KCu4AsS4 (P21) was studied in optB88-vdW, where its cell volume per atom equals 19.7 Å3/atom. In the lab, it shows a volume of 19.65 Å³/atom (293 K, diffraction). Within PBE+D3, AuI (P4$_{2}$/ncm) is found to have a cell volume per atom of 31.4 Å3/atom. Experimentally, it has a volume of 32.48 Å³/atom (diffraction). alpha′-V$_{2}$NaO$_{5}$ was studied in r²SCAN (remark: in its own antiferromagnetic order), where its total magnetic moment per atom equals 0.00 μB per atom. monoclinic LaPO$_{4}$ was studied in AM05, where its bulk modulus K equals 107 GPa. In the lab, it shows a bulk modulus of 125 GPa (single crystal, high-pressure single-crystal X-ray diffraction). Within rVV10, monoclinic GaTe (C2/m) is found to have an a-axis length of 17.498 angstrom, a b of 4.197 angstrom, a cell parameter along the c axis of 10.590 angstrom and a β of 102.98 degrees. In the lab, it shows a = 17.404, b = 4.077, c = 10.456 Å (on the paper's own axes). Ag$_{5}$CsTe$_{3}$ (P4$_{2}$/mnm) was studied in PBE0, where its cell volume per atom equals 28.5 Å3/atom. Experimentally, it has a volume of 27.51 Å³/atom (diffraction). BiVO2(SeO3)2 (P21/c) was studied in r2SCAN+D4, where its cell volume per atom equals 13.6 Å3/atom. In experiments on it, the volume is 13.71 Å³/atom (293 K, diffraction). Within HSEsol, rock salt LaTe is found to have an isotropic shear modulus of 24.3 GPa, a tensile modulus (isotropic) of 65.0 GPa, a polycrystalline Poisson's ratio ν of 0.334, a C$_{11}$ of 168 GPa, a C$_{12}$ of 14.2 GPa and a C$_{13}$ of 14.2 GPa. hcp Mg was studied in BEEF-vdW, where its C$_{33}$ equals 61.5 GPa, its C$_{44}$ equals 17.3 GPa and its C$_{66}$ equals 17.9 GPa. Measurements on it find a C33 of 61.7 GPa (hexagonal, single crystal, 293 K, ultrasonic), a C44 of 16.4 GPa (hcp, single crystal, 300 K) and a C66 of 16.8 GPa (hcp, single crystal, from (c11-c12)/2). Within vdW-DF2, Mn$_{2}$BaP$_{2}$ (I4/mmm) is found to have a spin magnetic moment μ$_{S}$ on the manganese atom of 3.17 μ_B. Experimentally, Mn2BaP2 (I4/mmm) has an ordered moment of 4.2 μB (ThCr2Si2-type tetragonal, powder, for Mn, neutron diffraction). Within r2SCAN+D4, skutterudite RhAs$_{3}$ is found to have an enthalpy of formation of -0.50 eV per atom. Within BLYP, Na2SiO3 (Cmc21) is found to have a cell volume per atom of 13.5 Å3/atom. Experiment gives it a volume of 12.58 Å³/atom (diffraction). orthorhombic Cu$_{3}$YBa$_{2}$O$_{7}$ was studied in vdW-DF3-opt2, where its spin magnetic moment μ$_{S}$ on the copper atom equals 0.00 μ_B. Na$_{2}$B$_{8}$O$_{13}$ (P2$_{1}$/c) was studied in HSE06+D3, where its a-axis length equals 8.339 angstrom, its b equals 17.705 angstrom, its cell parameter along the c axis equals 6.475 angstrom and its β equals 97.54 degrees. Li2B4O7 (I41cd) was studied in rev-vdW-DF2, where its a-axis length equals 9.476 angstrom and its cell parameter along the c axis equals 10.407 angstrom. Measurements on it find a = 9.477 Å. Within vdW-DF2, zinc blende ZnS (F$\bar{4}$3m) is found to have a longitudinal elastic wave velocity of 5.15 km/s, a transverse sound velocity v$_{t}$ of 2.84 km/s and a Debye temperature of 334 K. In the lab, it shows a longitudinal speed of sound of 5.51 km/s (β), a transverse speed of sound of 2.56 km/s (sphalerite, mean value for mineral) and a Debye temperature of 339 K (zincblende, calorimetric, low-temperature limit). Within rVV10, Heusler MnRu$_{2}$Si (Fm$\bar{3}$m) (remark: in its own antiferromagnetic order) is found to have a total magnetic moment per atom of 0.00 μB per atom. MnBi$_{2}$Te$_{4}$ (R$\bar{3}$m) was studied in r²SCAN, where its cell volume per atom equals 33.2 Å3/atom. In the lab, MnBi2Te4 (R-3m) shows a volume of 31.69 Å³/atom (diffraction). W$_{2}$LuKO$_{8}$ (C2/c) was studied in HSE06+D3, where its calculated band gap equals 5.15 eV. MnP-type IrSi (Pnma) was studied in r2SCAN-L, where its total magnetic moment per atom equals 0.00 μB per atom. spinel Fe$_{2}$MnO$_{4}$ (Fd$\bar{3}$m) was studied in revPBE+D3 (remark: D3 may have made this false), where its isotropic shear modulus equals 48.0 GPa, its tensile modulus (isotropic) equals 130 GPa, its polycrystalline Poisson's ratio ν equals 0.358, its C$_{11}$ equals 194 GPa, its C$_{12}$ equals 132 GPa and its C$_{13}$ equals 132 GPa. ErSi2 (P6/mmm) was studied in SCAN, where its a-axis length equals 4.024 angstrom and its cell parameter along the c axis equals 3.892 angstrom. Experimentally, ErSi2 (P6/mmm) has a = 3.78 Å (hexagonal). Within r2SCAN+U, orthorhombic FeDyO$_{3}$ is found to have a cell volume per atom of 11.2 Å3/atom. Experimentally, FeDyO3 (Pnma) has a volume of 11.31 Å³/atom (293 K, diffraction). CePO4 (P21/c) was studied in revPBE+D3, where its bulk modulus K equals 109 GPa. As measured, it has a bulk modulus of 121 GPa (polycrystal).